Computed values

When a random alloy of La1.5Gd0.5Sn2O7 (Fd-3m) is calculated with r2SCAN meta-GGA, the average Gd–O bond length is 2.49 Å and the average La–O bond length is 2.55 Å.

We ran r2SCAN meta-GGA on YCoO3 (Pnma) and found that its NN Co–O separation is 1.91 Å and its NN Y–O separation is 2.22 Å.

When a native Ga interstitial in monoclinic CaGa2O4 is calculated with HSE06 hybrid DFT, the (3+/1+) transition level above the valence band is 2.99 eV and the (3+/1+) transition level below the conduction band is 1.90 eV.

When the (001) facet of LiSrP3O9 (P-1) (O termination above O and Sr, from the bulk band edges) is calculated with HSE06 hybrid DFT, the ionization potential is 9.08 eV.

When CuCr2O4 (I41/amd) is calculated with r2SCAN+U, the saturation magnetization is 0.82 T. In experiments on it, the net moment is 0.104 μB/atom (at 2 K, by SQUID magnetometry, on a powder).

When the (01-12) facet of LaYNi2P2 (P-3m1) (Ni termination above P) is calculated with r2SCAN meta-GGA, the out-of-plane displacement of outer nickel atoms (positive away from the slab centre) is -0.33 Å.

We ran r2SCAN+rVV10 with HSE06 band edges on a Be-on-B substitution in K3BAs2 (C2/c) (remark: further charges may be stable) and found that its zero-phonon line (ZPL) for electron capture at q = 0 is 1.16 eV, its dFC (electron capture, initial charge state 0) is 0.28 eV, its mean phonon energy Eph for capture of an electron by the 0 charge state is 20 meV, its Huang–Rhys factor S (lower bound, electron capture, q = 0) is 13.9, its classical barrier for nonradiative electron capture in the 0 charge state is 0.69 eV and its free-to-bound emission peak (radiative electron capture, initial q = 0) is 0.88 eV.

We ran r2SCAN meta-GGA on the (10-10) surface of PrPdZn (P-62m) (ending in Pd over Pr and, on the other side, ending in Zn over PrPdZn) and found that its mean surface energy γ is 1.14 J/m² and its mean direction-averaged surface stress (tensile positive) is 0.2 N/m.

When the (100) facet of Ti6ZnBi (Pm-3) (Ti termination above Ti2Zn and, on the other side, Ti2Bi termination above Ti) is calculated with r2SCAN meta-GGA, the mean surface energy γ is 1.53 J/m² and the mean direction-averaged surface stress (tensile positive) is 1.5 N/m.

When a Li-on-Zn substitution in Zn3InGaO6 (R3m) (Wyckoff position 3a (0, 0, 0.12)) is calculated with r2SCAN with HSE06 band edges, the zero-phonon line (ZPL) for electron capture at q = 0 is 2.15 eV, the dFC (electron capture, initial charge state 0) is 0.81 eV, the mean phonon energy Eph for capture of an electron by the 0 charge state is 47 meV, the Huang–Rhys factor S (lower bound, electron capture, q = 0) is 17.5, the classical barrier for nonradiative electron capture in the 0 charge state is 0.55 eV and the free-to-bound emission peak (radiative electron capture, initial q = 0) is 1.33 eV.

We ran HSE06 hybrid DFT on antisite Ga on the Te sublattice in Sc3GaTe6 (Cmc21) (Wyckoff position 4a (0, 0.46, 0.8)) (remark: further charges may be stable) and found that its (3+/1+) transition level above the valence band is 0.23 eV, its (3+/1+) transition level below the conduction band is 0.82 eV, its (1+/0) donor level above the valence band is 0.91 eV, its donor ionization energy (1+/0) is 0.14 eV, its acceptor ionization energy (0/1-) is 0.95 eV and its (0/1-) acceptor level below the conduction band is 0.11 eV.

We ran HSE06 hybrid DFT on C on Si's site next to Hf on Si's site in β-Si3N4 (P63/m) (remark: some electrons of C_Si–Hf_Si(-4) may be the host's own; C_Si–Hf_Si(-4) may not be converged; C_Si(-4) can rearrange into a lower defect; some electrons of C_Si(-4) may be the host's own; C_Si(-4) may not be converged; some electrons of Hf_Si(-2) may be the host's own) and found that its pair binding energy (Fermi level at the conduction band minimum, positive if bound) is 0.86 eV.

When a dilute Cr solute in rock-salt TaC (Fm-3m) is calculated with r2SCAN meta-GGA (remark: it replaces Ta; with a chemical potential of -1.38 eV for the replaced atom), the impurity solution energy relative to its pure element is 0.17 eV.

We ran r2SCAN meta-GGA on the (001) facet of Zr3GeO8 (I-42m) (2 O termination above ZrGe and, on the other side, 2 O termination above 2 Zr) and found that its mean surface energy γ is 1.34 J/m², its height of occupied surface states above the valence-band maximum (VBM) is 0.27 eV and its mean direction-averaged surface stress (tensile positive) is 3.1 N/m.

When a Sb-on-Ga substitution in α-GaN is calculated with r2SCAN with HSE06 band edges (remark: further charges may be stable), the ZPL (h⁺ capture at q = +1) is 2.46 eV, the Franck-Condon shift dFC for capture of a hole by a center of charge +1 is 0.64 eV, the avg. phonon energy (h⁺ capture at q = +1) is 75 meV, the lower-bound Huang-Rhys factor for capture of a hole by the defect with charge +1 is 8.6, the ΔEb (classical, nonradiative hole capture, q = +1) is 1.29 eV and the photoluminescence peak energy for radiative recombination of a valence-band hole with the defect in charge state +1 is 1.82 eV.

We ran r2SCAN+rVV10 on the (10-11) facet of NiAs-type LaI (a half-occupied layer of La termination above I) and found that its surface energy is 0.68 J/m².

When a F-on-O substitution in Sr2GaTaO6 (I4/m) (Wyckoff position 8h (0.22, 0.28, 0)) is calculated with r2SCAN with HSE06 band edges (remark: further charges may be stable), the photoluminescence linewidth at room temperature for recombination of a valence-band hole with the defect in charge state 0 is 0.73 eV.

When the (210) surface of MgHg3Te4 (P-43m) (ending in half a plane of Hg over half a plane of Te, Mg (out of MgHg) and 2 Te, from the bulk band edges) is calculated with r2SCAN+rVV10, the electron affinity χ is 4.74 eV.

When the (0001) facet of Y2AuAl6Si4 (R-3m) (Al termination above Si) is calculated with r2SCAN meta-GGA, the out-of-plane displacement of outer aluminum atoms (positive away from the slab centre) is -0.12 Å.

We ran HSE06 hybrid DFT on the (110) facet of Zn2GeSiN4 (I-4) (N termination above ZnSi, from the bulk band edges) and found that its ionization potential is 7.09 eV.

When an Al-on-Zr substitution in Pb2ZrTiO6 (P4mm) is calculated with r2SCAN with HSE06 band edges, the acceptor ionization energy (0/1-) is 0.32 eV and the (0/1-) acceptor level below the conduction band is 3.16 eV.

When the (100) surface of Mg2GeS4 (Pnma) (ending in Mg over 2 S, from the bulk band edges) is calculated with r2SCAN meta-GGA, the ionization potential is 7.21 eV.

When the (110) facet of BaPtGa (P213) (Ba termination above BaPtGa) is calculated with r2SCAN meta-GGA, the surface energy is 0.68 J/m².

We ran r2SCAN+rVV10 with HSE06 band edges on antisite O on the Sn sublattice in antiperovskite Sr3SnO (Pm-3m) (under the most favorable growth conditions for the defect) (remark: further charges may be stable) and found that its formation energy E_f of the defect with charge +2 for a Fermi level at the top of the valence band is 3.26 eV and its formation energy E_f of the defect with charge +1 for a Fermi level at the top of the valence band is 2.95 eV.

When the (10-10) facet of ζ-Cu10Sn3 (P63/m) (2 Cu termination above Cu5Sn) is calculated with r2SCAN meta-GGA, the out-of-plane displacement of outer copper atoms (positive away from the slab centre) is -0.25 Å.

We ran r2SCAN+rVV10 on the (001) surface of AgCuCdSnSe4 (I-4) (ending in half a plane of Se over AgCd and, on the other side, ending in half a plane of Se over CuSn) and found that its mean surface energy γ is 0.80 J/m² and its mean direction-averaged surface stress (tensile positive) is 0.1 N/m.

When a Fe-on-Zn substitution in ZnAlSbTe (R3m) (under the most favorable growth conditions for the defect) is calculated with r2SCAN+rVV10 with HSE06 band edges, the formation energy (EF = Eg/2) is 1.02 eV.

We ran HSE06 hybrid DFT on Sb on Ge's site in Zn2Ge2As3P (C2) and found that its (1+/0) donor level above the valence band is 1.30 eV and its donor ionization energy (1+/0) is 0.05 eV.

When a N-on-O substitution in Sr3Ta6Si4O26 (P-62m) (3g site at (0.71, 0, 0.5), under growth conditions most favorable to the defect) is calculated with r2SCAN with HSE06 band edges (remark: further charges may be stable), the formation energy (EF = Eg/2) is 2.34 eV.

We ran r2SCAN+rVV10 on a neutral Se vacancy in HgZn2Se3 (Cc) (site 4a at 0.14 0.09 0.4, Se-rich) and found that its defect formation energy (no ionic relaxation) is 3.53 eV and its net magnetic moment change Δμ is 0.0 μB.

When a neutral Ge vacancy in Ni7Ge (Fm-3m) (Ge-rich) is calculated with r2SCAN meta-GGA, the energy of formation is 2.49 eV.

We ran r2SCAN meta-GGA on the (110) surface of Sr8Al7 (P213) (ending in Sr (out of SrAl) over Sr, Al (out of SrAl) and Sr) and found that its surface energy is 0.67 J/m².